Q: What does PET-OMAD-S (machine-learned potential) give for half-Heusler ZnLiP?
A: The volume is 15.2 Å³/atom.
Experimentally, it has a volume of 16.08 Å³/atom (diffraction).